DFT results

| crystal | space group | system | theory | remark | result | measured |
|---|---|---|---|---|---|---|
| NaAgClBr | R3m | +3% equibiaxial strain in (0001) | DFT (PBE) | - | lowest optical phonon frequency at Γ (imaginary shown as negative) 47.42 cm⁻¹; mean high-frequency relative permittivity 3.623 | - |
| CdIn4As4Se | R3m | - | DFT (PBE) | - | lowest optical phonon frequency at Γ (imaginary shown as negative) 28.70 cm⁻¹ | - |
| Li2HfMoO6 | R-3 | - | DFT-LDA | - | lowest optical phonon frequency at Γ (imaginary shown as negative) 110.4 cm⁻¹; mean high-frequency relative permittivity 6.190 | - |
| PdInSn | P3m1 | - | PET-OMat-S (machine-learned potential) | - | lowest optical phonon frequency at Γ (imaginary shown as negative) 67.42 cm⁻¹ | - |
| PbSiCSn | Pmm2 | - | PET-OMAD-S (machine-learned potential) | - | lowest optical phonon frequency at Γ (imaginary shown as negative) 54.99 cm⁻¹ | - |
| TaInB4 | Pmmm | - | DFT (PBE) | - | lowest optical phonon frequency at Γ (imaginary shown as negative) 51.78 cm⁻¹ | - |
| Pb2CGe | P3m1 | - | DFT (PBE) | - | lowest optical phonon frequency at Γ (imaginary shown as negative) 30.83 cm⁻¹ | - |
| 2H-copper indium oxide | P63/mmc | +3.6% equibiaxial strain in (0001) | PET-OMAD-S+D3(BJ) (machine-learned potential) | - | lowest optical phonon frequency at Γ (imaginary shown as negative) 25.89 cm⁻¹ | - |
| IrCoCuAl | F-43m | - | DFT (PBE) | - | lowest optical phonon frequency at Γ (imaginary shown as negative) 155.2 cm⁻¹ | - |
| ordered Sn0.25Ge0.5625Si0.1875 | P3m1 | - | PET-OMAD-S (machine-learned potential) | - | lowest optical phonon frequency at Γ (imaginary shown as negative) 25.29 cm⁻¹ | - |
| Zr3Sn3N8 | R-3m | - | SevenNet-0 (machine-learned potential) | - | lowest optical phonon frequency at Γ (imaginary shown as negative) 93.34 cm⁻¹ | - |
| ordered Hg0.5Zn0.5S0.5Se0.5 | R3m | - | Stillinger-Weber (force field) | - | lowest optical phonon frequency at Γ (imaginary shown as negative) 74.97 cm⁻¹ | - |
| calcium nitride fluoride (Ca2NF) | P-3m1 | - | DFT-LDA | - | lowest optical phonon frequency at Γ (imaginary shown as negative) 78.95 cm⁻¹ | - |
| WMo2N3 | P63/mmc | - | PET-MAD-S 1.6 (machine-learned potential) | - | lowest optical phonon frequency at Γ (imaginary shown as negative) 69.66 cm⁻¹ | - |
| potassium tetrafluorogallate (KGaF4) | I-4m2 | - | DFT-LDA | doubtful | lowest optical phonon frequency at Γ (imaginary shown as negative) 38.15 cm⁻¹ | - |
| GeBiSbSe4 | I-4m2 | - | SevenNet-0 (machine-learned potential) | - | lowest optical phonon frequency at Γ (imaginary shown as negative) -123.7 cm⁻¹ | - |
| hexagonal lithium iodate | - | (0001) in-plane biaxial strain of +2%, no out-of-plane cell relaxation | DFT (PBE) | - | lowest optical phonon frequency at Γ (imaginary shown as negative) 62.46 cm⁻¹; mean high-frequency relative permittivity 3.461; static refractive index n(0) averaged over directions 1.860; optical birefringence (extraordinary minus ordinary) -0.153 | unstrained LiIO3 (P63): electronic permittivity = 3.06 (along c, measured optical dielectric tensor); unstrained LiIO3 (hexagonal, P63): refractive index = 1.883 (at 633 nm); unstrained LiIO3 (α, P63): size of the birefringence = 0.15 (single crystal, approximate, no - ne) |
| Sr4RhNbO8 | C2/m | - | MACE-MPA-0 (machine-learned potential) | - | lowest optical phonon frequency at Γ (imaginary shown as negative) 56.43 cm⁻¹ | - |
| CuSnO2 | - | 2D slab | PET-OMAD-S (machine-learned potential) | - | lowest optical phonon frequency at Γ (imaginary shown as negative) 154.7 cm⁻¹ | - |
| chalcopyrite magnesium silicon nitride | - | -2.4% equibiaxial strain in (001) | DFT (PBEsol) | - | lowest optical phonon frequency at Γ (imaginary shown as negative) 307.5 cm⁻¹ | - |
| MgMn2Se4 | Fd-3m | - | SevenNet-0 (machine-learned potential) | - | lowest optical phonon frequency at Γ (imaginary shown as negative) 50.96 cm⁻¹ | - |
| HfTaTi2Si4 | Pmm2 | - | PET-OMat-S (machine-learned potential) | - | lowest optical phonon frequency at Γ (imaginary shown as negative) 44.84 cm⁻¹ | - |
| B3N2P | P-6m2 | - | rev-vdW-DF2 | - | lowest optical phonon frequency at Γ (imaginary shown as negative) -396.5 cm⁻¹ | - |
| Sc3AlN4 | Cmmm | +1% uniaxial strain along [001] | DFT (PBEsol) | - | lowest optical phonon frequency at Γ (imaginary shown as negative) 179.3 cm⁻¹ | - |